PBEsol run on trigonal NaFeO6I in P312, trigonal finished: C44 = 14.86 GPa, maximum site-projected spin moment = 1.642 Bohr magnetons, Poisson's ratio from the Hill-averaged bulk and shear moduli = 0.281, polycrystalline longitudinal elastic wave velocity vl = 4.816 km s⁻¹, polycrystalline shear wave velocity = 2.657 km s⁻¹, elastic-constant Debye temperature TD = 379.8 K
AM05 run on cubic Fe7Co in Fm-3m, cubic finished: total magnetic moment per atom = 0.00 μB per atom
PET-OMAD-S (machine-learned potential) run on (110)-oriented tetragonal AgAl3 surface in P4/nmm, tetragonal, 10.2 Å film finished: specific surface energy = 1.05 J m-2
r2SCAN+D3(BJ) run on triclinic HfSn2S2Te3Se in P1, triclinic (remark: doubtful: it relaxed to a cell whose proportions differ from the given one's by over 8%) finished: formation energy from the elements = -0.61 eV atom⁻¹
PBEsol run on CsRb3Cd4O2Se4 in P1 finished: conduction-band effective mass = 0.20 m_0
r2SCAN run on tetragonal MgNiSi in I4/mmm, tetragonal, Ge_Si defect, 1 in 10 finished: density of states within about 0.4 eV of the Fermi energy = 0.494 states/eV per atom
HSE03+SOC run on (110)-oriented cubic MgLaAgIn surface in F-43m, cubic, 5.1 Å film (remark: doubtful: it includes the strain energy of another functional's geometry) finished: specific surface energy = 0.82 J m-2
PBEsol run on (11-20)-oriented trigonal InAlSbAs surface in P3m1, trigonal, 17.3 Å film finished: ionization potential (IP) = 4.83 eV
HSE06 run on (100)-oriented monoclinic Au8Zn2Sn surface in C2/m, monoclinic, 14.1 Å film (remark: doubtful: it includes the strain energy of another functional's geometry) finished: specific surface energy = 0.98 J m-2
r2SCAN+D3(BJ) run on NbW4S10 in Cm, sheet, 1 layer finished: calculated Eg = 0.00 eV
PET-OMat-S (machine-learned potential) run on CuAl2-type Ta2Ni finished: arithmetic mean of the Voigt and Reuss shear moduli = 71.03 GPa, E_Hill = 190.9 GPa, C11 = 300.5 GPa, C12 = 168.4 GPa, C13 = 142.7 GPa, C33 = 325.2 GPa
SCAN run on orthorhombic HHgOF in Pmn21, orthorhombic finished: calculated Eg = 0.68 eV
r2SCAN+SOC run on orthorhombic La2TiRh4Si3 in C222, orthorhombic, Ge_Si defect (5-fold site), 1 in 9 finished: density of states within about 0.4 eV of the Fermi energy = 0.649 states/eV per atom
r2SCAN run on monoclinic CsCaMnCl6 in C2, monoclinic, Se_Cl defect (site 1 of 3), 1 in 18 finished: substitution energy = 2.69 eV
r2SCAN run on (001)-oriented orthorhombic KCN surface in Pmmn, orthorhombic, 21.1 Å film finished: specific surface energy = 0.32 J m-2
PBEsol run on trigonal TiCoSi in P31m, trigonal, Re_Si defect (next to 6 Co and 3 Ti), 1 in 9 finished: density of states within about 0.4 eV of the Fermi energy = 0.816 states/eV per atom
PET-MAD-S 1.6 (machine-learned potential) run on tetragonal Y2ZnIn in P4/mmm, tetragonal finished: bulk modulus = 58 GPa
PBEsol run on tetragonal CrAl8 in I4/mmm, tetragonal, neutral H_i defect, 27-atom cell finished: density of states within about 0.4 eV of the Fermi energy = 0.523 states/eV per atom, spin polarization near EF = -5.74 %, M_tot per cell = 7.064 Bohr magnetons, maximum site-projected spin moment = 2.205 Bohr magnetons
PET-OMat-S (machine-learned potential) run on (101)-oriented tetragonal SmCoSb2 surface in P4/nmm, tetragonal, 7.8 Å film finished: specific surface energy = 0.70 J m-2
HSE06 run on Pt5Al in C2/m, (100) surface, 5.7 Å film finished: density of states within about 0.2 eV of the Fermi energy = 0.474 states/eV per atom
r2SCAN run on triclinic Pd3As in P1, triclinic, Si_As defect, 1 in 8 finished: substitution energy = -0.88 eV
r2SCAN run on orthorhombic GaAlNAs in P2221, orthorhombic finished: V/N = 16.0 A^3/atom
HSE06 run on Rh2B, film with its surfaces parallel to the (001) planes, about 8 Å thick, with Au for the outermost Rh finished: workfunction = 5.08 eV
PBEsol run on orthorhombic Sr3Mg2Au3Sn in Amm2, orthorhombic finished: V/N = 25.5 A^3/atom
r2SCAN+rVV10 run on rhombohedral Na2SiTeO6 in R3, rhombohedral, Cl_O defect (4-fold site), 1 in 24 finished: M_tot per cell = 1 Bohr magnetons, maximum site-projected spin moment = 0.156 Bohr magnetons
r2SCAN run on orthorhombic LaInO3, P_O defect (4-fold site), 1 in 24 finished: M_tot per cell = 1 Bohr magnetons, maximum site-projected spin moment = 0.467 Bohr magnetons
r2SCAN run on In4GaN5 in Imm2, (100) surface, 6.9 Å film finished: calculated Eg = 0.87 eV; vs experiment: Ga0.2In0.8N (alloy, P63mc): band gap = 0.98 eV (film, 10 K, photoluminescence)
PBEsol run on MgAg2GeTe4 in I-42m, neutral Mg-on-Ge antisite, 32-atom cell (remark: doubtful) finished: M_tot per cell = 0.154 Bohr magnetons, maximum site-projected spin moment = 0.009 Bohr magnetons
HSE06 run on TiTaWAl, film with its surfaces parallel to the (110) planes, about 12 Å thick, with Ag for the outermost Al finished: calculated Eg = 0.00 eV
PBEsol run on monoclinic Sc2AlNbO7 in Cm, monoclinic (remark: doubtful) finished: hole effective mass mh* harmonically averaged over directions = 3.439 m_0
BEEF-vdW run on (100)-oriented monoclinic V3Mo8 surface in C2/m, monoclinic, 4.7 Å film finished: workfunction = 4.37 eV
HSE06 run on monoclinic ordered AlP0.5As0.5 in P21/m, monoclinic finished: conduction-band effective mass = 0.23 m_0